DFT results

Calculations on Y3O4 (P-3m1) with r²SCAN+rVV10 yield a formation energy of -3.5 eV/atom.

With r²SCAN+rVV10, we obtain for LaBi3O9 (P-31m) a formation energy of -1.4 eV/atom.

Calculations on Co2SbAs (P-6m2) with r²SCAN+rVV10 yield a formation energy of -0.1 eV/atom.

Calculations on Ca8PbCu7F32 (P1) with r²SCAN+U yield a formation energy of -3.1 eV/atom.

Calculations on La7AcZr6N14 (R-3) with DFT-r2SCAN yield a formation energy of -1.7 eV/atom.

As measured, TiSb (P63/mmc) has a formation enthalpy of -127 kJ/mol (give or take 0.025, at 298 K, by direct synthesis calorimetry). Calculations on TiSb (P213) with DFT-r2SCAN yield a formation energy of -0.5 eV/atom.

With DFT-r2SCAN, we obtain for ScNi3 (Cmcm) a formation energy of -0.4 eV/atom.

Calculations on Ba6VMo5O24 (P-1) with r²SCAN+U yield a formation energy of -2.6 eV/atom.